First-principles data

r2SCAN+rVV10 predicts that CoMo3Rh4 in Cmm2, #35 has a ΔEf of 0.00 eV per atom.

DFT-LDA gives Bi2S7Sr2 in Imma, #74 (remark: doubtful) an average DOS within approximately ±0.4 eV of the Fermi level of 0.236 states/eV per atom.

AM05 predicts that AuCaMgSi2 in I-4m2, #119 (remark: without LO-TO splitting) has a highest phonon wavenumber at q = 0 (without LO–TO splitting) of 472 cm⁻¹.

r2SCAN meta-GGA gives Cd4HgS4Te in Cm, #8 a ΔEf of -0.63 eV per atom.

r2SCAN meta-GGA gives NiAs-type AlAs in P63/mmc (+2% biaxial strain in the (0001) plane, other dimensions held) an average DOS within approximately ±0.2 eV of the Fermi level of 0.139 states/eV per atom, an E_strained − E_unstrained of 9.314 meV/atom and a direction-averaged in-plane stress σip (positive for tension) of 4.011 GPa.

r2SCAN meta-GGA gives AgAuPd2Pt7 in Cm, #8 (-0.5% (010) biaxial strain) a volume per atom of 15.5 Å³/atom.

GAM gives PbCoS2 in P4/nmm (spins alternating (110) planes) (remark: doubtful: it includes the strain energy of another functional's geometry) an energy relative to the ferromagnetically initialized state of -51.53 meV per Co atom.

PET-MAD-S 1.6+D3(BJ) (machine-learned potential) gives C20F18N4 in P-1, #2 a polycrystalline shear modulus in the Voigt-Reuss-Hill approximation of 2.58 GPa, a Young's modulus E in the Hill approximation of 7.10 GPa and an isotropic Poisson ratio (VRH) of 0.374.

DFT (PBEsol) predicts that Al2Be8CoIr in P-4m2, #115 (under uniaxial strain of +0.5% in the [100] direction) has a volume per atom of 9.1 Å³/atom.

DFT-LDA gives CoNi3 in Pmmn an average DOS within approximately ±0.2 eV of the Fermi level of 1.362 states/eV per atom, a spin polarisation in the vicinity of the Fermi level of -76.53 % and a maximum local spin moment of 1.668 μ_B. As measured, CoNi3 (alloy, Fm-3m) has an ordered moment of 1.9 μB (for Co, neutron diffuse scattering).

r2SCAN meta-GGA gives K2CuAgHf2O6 in Amm2 a ρ_calc of 6.043 g/cm3, a mean nearest-neighbor separation of 2.094 Å, an a-axis lattice constant of 8.265 Å, a lattice parameter b of 3.275 Å, a lattice parameter c of 14.27 Å and an average distance from the O site to its first coordination shell of 2.176 Å.

PET-OMat-S (machine-learned potential) gives C4HfTaV2 in C2/m, #12 a ΔEf of -0.60 eV per atom.

r2SCAN meta-GGA predicts that double perovskite barium ferromolybdate ((110) biaxial strain, ε∥ = -2.4%, ε⊥ = 0) (remark: doubtful) has an E_strained − E_unstrained of 20.05 meV/atom.

evGW@r2SCAN predicts that HfO8TiZr2 in C222, #21 (+1.5% (010) biaxial strain) has a calculated band gap Eg of 5.68 eV.

TM gives AlCr2InSe6 in Cm, #8 (ferromagnetic) a magnetic moment per atom of 0.60 μ_B/atom.

DFT (PBEsol) gives BaAg2AlSe4 in I222 an average DOS within approximately ±0.2 eV of the Fermi level of 0.342 states/eV per atom.

BEEF-vdW gives Au3Cu2Sn in Cmmm, #65 a volume per atom of 17.6 Å³/atom.

DFT (PBEsol) gives H2KO6RbS2 in P1, #1 (under uniaxial strain of -3% in the [001] direction) (remark: doubtful) a directional harmonic mean hole mass ⟨1/mh*⟩⁻¹ of 4.500 m_e.

r2SCAN meta-GGA predicts that Co16FeMn in C2/m, #12 has a ΔEf of -0.04 eV per atom.

r2SCAN meta-GGA predicts that AgLa4Ni8PtSb6 in I-42m, #121 has an average DOS within approximately ±0.4 eV of the Fermi level of 0.597 states/eV per atom.

HSE06 hybrid DFT gives BiCs4Cu2P in Amm2, #38 a ΔEf of -0.33 eV per atom.

DD-r2SCANH predicts that HfO6Pb2Zr in P4/mmm, #123 has a calculated direct band gap of 3.832 eV.

r2SCAN meta-GGA gives GaO4Os in P21/c, #14 (+0.5% (100) biaxial strain) a calculated band gap Eg of 0.00 eV.

r2SCAN meta-GGA gives Mg2PtO4 in Cmmm a calculated direct band gap of 2.260 eV.